InAl3P2Sb2 (Cm), +2.25% shear strain between [010] and [001] | PBEsol | softest optical mode frequency at q = 0 (negative if unstable): 41.57 cm⁻¹
Li4HfPtO6 (C2) | r²SCAN+D3(BJ)-ATM | V/N: 9.4 Å³ per atom
Ag5Sn (C2), -2% biaxial strain in the (100) plane | PBEsol (remark: without LO-TO splitting) | maximum zone-center phonon frequency (no LO-TO splitting): 176 cm⁻¹
Zr4Si2CN (P-3m1), -0.75% biaxial strain in the (0001) plane | r2SCAN | unit-cell edge length a: 3.269 Å | unit cell dimension c: 13.57 Å | ρ: 5.910 g/cm³ | average nearest-neighbor distance: 2.420 Å | shortest bond length from Zr to its first coordination sphere: 2.279 Å | maximum distance from Zr to its first-shell neighbors: 2.295 Å
CV2 (P-3m1) | SCAN | density of states within about 0.2 eV of the Fermi energy: 0.428 states/eV per atom
La3Ga2 (I4/mmm), +1.5% biaxial strain in the (001) plane | r2SCAN (remark: without LO-TO splitting) | maximum zone-center phonon frequency (no LO-TO splitting): 122 cm⁻¹
VInPF6 (P3) | HSE06 (remark: without LO-TO splitting) | maximum zone-center phonon frequency (no LO-TO splitting): 794 cm⁻¹
RbKAuAs (Ama2), at 3 GPa | PBEsol | V/N: 27.2 Å³ per atom
ZnBiS2I (C2/m) | r2SCAN (remark: doubtful) | hole conductivity effective mass (directional harmonic mean): 0.614 m0
PtSi4C4Sn (P3m1) | PET-OMat-S (machine-learned potential) | softest optical mode frequency at q = 0 (negative if unstable): 50.33 cm⁻¹
YLuPAsO8 (I-4m2) | r2SCAN | computed minimum direct energy gap: 5.154 eV
MoPt3 (P6_3/mmc) | PBEsol+DMFT | largest lasting magnetic moment of any d shell in the paramagnetic regime: 0.222 μ_B | largest equal-time local magnetic moment of any d shell: 1.801 μ_B | quasi-particle mass in units of the bare band mass: 1.123
AuNi2Zn (I-4m2) | TM | V/N: 12.6 Å³ per atom
AgCuIn2Te4 (I-42m) | PET-OMat-S (machine-learned potential) (remark: without LO-TO splitting) | maximum zone-center phonon frequency (no LO-TO splitting): 164 cm⁻¹
CdSrMgMoO6 (F-43m) | r²SCANh | V/N: 11.9 Å³ per atom
Ba2Sr2AsSbBr2 (P2/m) | PBEsol (remark: doubtful) | mean electronic dielectric constant ε∞: 6.685 | directionally averaged long-wavelength refractive index: 2.586
La3Fe6SiGe2 (C2/m) | PBEsol+DMFT | computed Eg: 0.00 eV
IrPtGe4 (P4/mmm) | HSE06 | density of states within about 0.2 eV of the Fermi energy: 0.165 states/eV per atom
stannite Cu2CdSiTe4 (I-42m) | evGW@r²SCAN | computed Eg: 1.01 eV
D0a NbNi3, -1% uniaxial strain along [010] | r2SCAN | softest optical mode frequency at q = 0 (negative if unstable): 140.9 cm⁻¹
GaBNSb (Pmc2_1) | PET-OMat-S (machine-learned potential) (remark: without LO-TO splitting) | maximum zone-center phonon frequency (no LO-TO splitting): 1121 cm⁻¹
HgGa4As4Se (R3m) | r2SCAN | hole conductivity effective mass (directional harmonic mean): 0.099 m0
Sn4CGe3 (P-4m2) | HSE06 (remark: without LO-TO splitting) | maximum zone-center phonon frequency (no LO-TO splitting): 450 cm⁻¹
Fr3YF6 (I4/m) | r²SCAN+D3(BJ) (remark: doubtful: it includes the strain energy of another functional's geometry) | E_f: -3.55 eV/atom
Ti2AlC (R-3m), -1.5% biaxial strain in the (11-20) plane, other dimensions held | PBEsol | softest optical mode frequency at q = 0 (negative if unstable): 188.6 cm⁻¹
CsMgAgS2 (Cmme), -3% biaxial strain in the (010) plane | HSE06 | maximum distance from S to its first-shell neighbors: 2.459 Å | strain perpendicular to the (010) plane: 1.840 %
SrAuSn (P63/mmc) | MACE-MPA-0 (machine-learned potential) | V/N: 28.4 Å³ per atom [lab value: SrAuSn (Pnma): volume 25.91 Å³/atom (diffraction)]
Cs2PtF4Cl2 (I4/mmm) | PET-MAD-S 1.6+D3(BJ) (machine-learned potential) | elastic stiffness constant C44: 7.54 GPa | polycrystalline Poisson's ratio ν (Hill average): 0.265 | polycrystalline longitudinal sound velocity: 2.573 km s⁻¹ | polycrystalline shear wave velocity: 1.455 km s⁻¹ | elastic Debye temperature θD: 171.6 K
KNa2P (Pmmn), -0.75% biaxial strain in the (001) plane | LDA | computed Eg: 0.16 eV
CaAl2SiGeO8 (P3) | evGW0@r²SCAN | computed Eg: 7.76 eV
Fe2AsPTe2 (P-1) | HSE06 | ρ: 7.723 g/cm³ | average nearest-neighbor distance: 2.353 Å | unit-cell edge length a: 6.022 Å | b: 6.075 Å | unit cell dimension c: 6.085 Å | mean P–neighbor distance (3 nearest neighbors): 2.238 Å
Cs2SnGeF2Br4 (Pm) | r2SCAN | V/N: 31.1 Å³ per atom